First-principles data

At the r2SCAN level, SrPb4Se4S in Immm (-3% biaxial strain in the (100) plane, other dimensions held) (remark: doubtful) shows a hole mass (harmonic mean over directions) of 0.207 m_e.

According to HSE06, ZrTa2SiC4 in P3m1, trigonal has a calculated band gap of 0.0 eV.

At the r2SCAN level, U3RuRh2Sn3 in P-6, hexagonal shows a density of states within about 0.2 eV of the Fermi level of 0.912 states/eV per atom, a spin polarisation near the Fermi level of 58.07 % and a largest spin moment on one atom of 2.129 μB.

At the HSE06 level, LaPd2Al2 in P4/nmm, tetragonal (+1.5% (001) biaxial strain) shows a calculated band gap of 0.0 eV.

According to SCAN0, ordered AlP0.875As0.125 in Fmm2, orthorhombic has a calculated band gap of 3.1 eV.

According to r2SCAN, YPt2Sn in P63/mmc (-1.5% uniaxial strain along [1-100]) has a lattice constant a of 4.486 Å, a lattice constant c of 9.132 Å, a density of 12.34 g/cm³, a mean distance to the nearest neighbour of 2.777 Å, a shortest distance from Y to its first shell of neighbours of 2.968 Å and a longest distance from Y to its first shell of neighbours of 3.098 Å.

At the PBEsol+DMFT level, Ba2CoAuN in P4/mmm, tetragonal (+0.5% (001) biaxial strain) shows a largest lasting moment of a d shell in the paramagnet of 1.188 μB, a largest instantaneous moment of a d shell of 1.848 μB and a mass enhancement of the quasiparticles of 3.031.

At the MS-PBEl level, Se3Te2 in Cc, monoclinic shows a calculated band gap of 0.9 eV. In the lab, Te0.4Se0.6 (alloy, P3121) shows a band gap of 1.25 eV (film, transmittance and reflectance).